PbTe [P63/mmc], -1.2% biaxial strain in the (11-20) plane
functional: PBEsol
remark: without LO-TO splitting
highest Γ-point phonon frequency: 109 cm⁻¹
lab value: unstrained PbTe (Fm-3m): highest zone-centre phonon = 31.69 cm⁻¹ (300 K, zone-centre TO phonon)

KRb₂I₃ [No. 164]
functional: r2SCAN
remark: without LO-TO splitting
highest Γ-point phonon frequency: 118 cm⁻¹

alpha-VSr₂O₄ [No. 139], +0.8% (100) biaxial strain
functional: PBEsol
remark: without LO-TO splitting
highest Γ-point phonon frequency: 583 cm⁻¹
lab value: unstrained VSr2O4 (I4/mmm): highest zone-centre phonon = 605 cm⁻¹ (polycrystal, 280 K, Lorentz fit to infrared reflectivity)

Cd₄BeSe₃Te₂ [No. 44], at 1 gigapascals
functional: PET-OMat-S (machine-learned potential)
remark: without LO-TO splitting
highest Γ-point phonon frequency: 435 cm⁻¹

RuNbSi [No. 107]
functional: PET-OMat-S (machine-learned potential)
remark: without LO-TO splitting
highest Γ-point phonon frequency: 363 cm⁻¹

nickel metasilicate (NiSiO₃) [No. 148], uniaxial [0001] strain of -1.5%
functional: MACE-MPA-0 (machine-learned potential)
remark: without LO-TO splitting
highest Γ-point phonon frequency: 775 cm⁻¹

PdKRb₂Cl₅F [No. 8]
functional: PBEsol
remark: without LO-TO splitting
highest Γ-point phonon frequency: 443 cm⁻¹

AlCd₄Ir₄B [No. 12], in the Ir₄In₄AlB lattice
functional: PBEsol
remark: without LO-TO splitting
highest Γ-point phonon frequency: 647 cm⁻¹

Al₂PtNb [No. 123], uniaxial [001] strain of -0.75%
functional: HISS
remark: without LO-TO splitting
highest Γ-point phonon frequency: 352 cm⁻¹

LiNiRhSc [No. 216]
functional: PBEsol
remark: without LO-TO splitting
highest Γ-point phonon frequency: 422 cm⁻¹

ordered Al₀.₇₅Ga₀.₂₅P₀.₅As₀.₅ [No. 38], uniaxial [100] strain of +0.8%
functional: r2SCAN+D3(BJ)
remark: without LO-TO splitting
highest Γ-point phonon frequency: 429 cm⁻¹

SnPb₅Te₆ [No. 12]
functional: GFN1-xTB (tight binding)
remark: without LO-TO splitting
highest Γ-point phonon frequency: 171 cm⁻¹

Au₅Sr [No. 216]
functional: HSE06
remark: without LO-TO splitting
highest Γ-point phonon frequency: 196 cm⁻¹

Al₂CuTi₃ [No. 156]
functional: EAM (force field)
remark: without LO-TO splitting
highest Γ-point phonon frequency: 279 cm⁻¹

ordered In₀.₂Ga₀.₈As [No. 160]
functional: PET-MAD-S 1.6+D3(BJ) (machine-learned potential)
remark: without LO-TO splitting
highest Γ-point phonon frequency: 277 cm⁻¹

HfCa₂S₄ [No. 139]
functional: MACE-MPA-0 (machine-learned potential)
remark: without LO-TO splitting
highest Γ-point phonon frequency: 403 cm⁻¹